{"formula": "Fe3Pt4Ni intermetallic", "sg": "No. 139", "xc": "MACE-MPA-0 (machine-learned potential)", "formation energy from the elements [eV atom⁻¹]": -0.2}
{"formula": "PdNiTl2Cs2Se4", "sg": "No. 25", "case": "1 + 1 superlattice", "xc": "MACE-MPA-0+D3(BJ) (machine-learned potential)", "formation energy from the elements [eV atom⁻¹]": -0.6}
{"formula": "Hf2AuAl intermetallic", "sg": "No. 139", "xc": "SOGGA", "formation energy from the elements [eV atom⁻¹]": -0.4}
{"formula": "ZrCd6 intermetallic", "sg": "No. 225", "xc": "r2SCAN+rVV10+SOC", "remark": "doubtful: it includes the strain energy of another functional's geometry", "formation energy from the elements [eV atom⁻¹]": 0.0}
{"formula": "TaTiNbMo3", "sg": "P2/m", "case": "1 + 1 superlattice", "xc": "WC", "remark": "doubtful: it includes the strain energy of another functional's geometry", "formation energy from the elements [eV atom⁻¹]": -0.1}
{"formula": "B19 AuTi martensite", "xc": "LDA", "remark": "doubtful: it includes the strain energy of another functional's geometry", "formation energy from the elements [eV atom⁻¹]": -0.4}
{"formula": "Sn2Ge2SeSTe2", "sg": "Pm", "case": "1 + 1 superlattice", "xc": "WC", "remark": "doubtful: it includes the strain energy of another functional's geometry", "formation energy from the elements [eV atom⁻¹]": -0.3}
{"formula": "K2Au4AsP", "sg": "C2", "case": "3 + 3 superlattice", "xc": "r²SCAN", "formation energy from the elements [eV atom⁻¹]": -0.4}
{"formula": "RbZnAs (rubidium zinc arsenide)", "sg": "No. 194", "xc": "rMS-RPBEl", "formation energy from the elements [eV atom⁻¹]": -0.4}
{"formula": "Nb2Ir3Ru3", "sg": "P-6m2", "case": "1 + 1 superlattice", "xc": "r²SCAN", "formation energy from the elements [eV atom⁻¹]": -0.4}
{"formula": "D019 Ir3Mo", "xc": "MS2", "remark": "doubtful: it includes the strain energy of another functional's geometry", "formation energy from the elements [eV atom⁻¹]": -0.3}
{"formula": "ZrMnGaC (zirconium manganese gallium carbide)", "sg": "No. 187", "xc": "MS1", "remark": "doubtful: it includes the strain energy of another functional's geometry", "formation energy from the elements [eV atom⁻¹]": -0.3}
{"formula": "marcasite-type ruthenium dinitride", "xc": "GGA-PBEsol", "formation energy from the elements [eV atom⁻¹]": 0.1}
{"formula": "MnSnNi6 intermetallic", "sg": "No. 123", "case": "1 + 1 superlattice", "xc": "r2SCAN+rVV10", "remark": "doubtful", "formation energy from the elements [eV atom⁻¹]": -0.2}
{"formula": "HfCoNiSi3", "sg": "R3m", "xc": "PET-OMat-S (machine-learned potential)", "formation energy from the elements [eV atom⁻¹]": -0.5}
{"formula": "Cu2BeSiSe2S2", "sg": "No. 6", "case": "2 + 2 superlattice", "xc": "GGA-PBEsol", "formation energy from the elements [eV atom⁻¹]": -0.5}
{"formula": "RuPtCoNi2Al3", "sg": "R3m", "case": "2 + 2 superlattice", "xc": "HSE", "remark": "doubtful: it includes the strain energy of another functional's geometry", "formation energy from the elements [eV atom⁻¹]": -0.7}
{"formula": "Ir2Pb3 intermetallic", "sg": "No. 164", "xc": "optB88-vdW", "formation energy from the elements [eV atom⁻¹]": 0.5}
{"formula": "rutile GeO2", "sg": "P42/mnm", "xc": "MACE-MPA-0 (machine-learned potential)", "formation energy from the elements [eV atom⁻¹]": -1.8, "experiment": "formation enthalpy -580.1 kJ/mol, or -2.004 eV/atom (298.15 K)"}
{"formula": "Sr2Au intermetallic", "sg": "No. 225", "xc": "GGA-PBEsol", "formation energy from the elements [eV atom⁻¹]": -0.5}
{"formula": "IrPtSi2", "sg": "Pmc21", "case": "1 + 1 superlattice", "xc": "LAK", "remark": "doubtful: it includes the strain energy of another functional's geometry", "formation energy from the elements [eV atom⁻¹]": -0.7}
{"formula": "PuRh3B2 (plutonium rhodium boride)", "sg": "No. 191", "xc": "LDA", "remark": "doubtful: it includes the strain energy of another functional's geometry", "formation energy from the elements [eV atom⁻¹]": -0.6}
{"formula": "SrSbO2Br", "sg": "No. 11", "xc": "MACE-MPA-0 (machine-learned potential)", "formation energy from the elements [eV atom⁻¹]": -2.1}
{"formula": "Ga2K2O2TeS", "sg": "No. 25", "case": "2 + 2 superlattice", "xc": "r²SCAN", "formation energy from the elements [eV atom⁻¹]": -1.2}